Q: What does rev-vdW-DF2 give for Sn2As2Te5 [P-3m1] (P-3m1 order with 14% unlike pairs)?
A: The E_f is -0.12 eV/atom.

Task: estimate the HSE06 hybrid DFT result for PbSn2HgTe4 [Cmmm] (remark: doubtful: it includes the strain energy of another functional's geometry).
Answer: E_f -0.25 eV/atom

Task: estimate the r2SCAN meta-GGA result for BaCrO4 [Pnma].
Answer: E_f -2.53 eV/atom
In experiments on it, the formation enthalpy is -1446 kJ/mol.

Q: What does MACE-MPA-0 (machine-learned potential) give for Sr3TiAl2O9 [P-3m1]?
A: The E_f is -2.95 eV/atom.

Task: estimate the HSE06 hybrid DFT result for Ag2CuIn2 [I4/mmm].
Answer: E_f 0.03 eV/atom

Task: estimate the TPSS result for Pb2FeMoO6 [P4/mmm] (remark: doubtful: it includes the strain energy of another functional's geometry).
Answer: E_f -1.47 eV/atom

Task: estimate the DFT (PBEsol) result for CuIn2Bi [R3m].
Answer: E_f 0.10 eV/atom

Task: estimate the RPA@r2SCAN result for NaLi2WO4 [I-42m].
Answer: E_f -2.05 eV/atom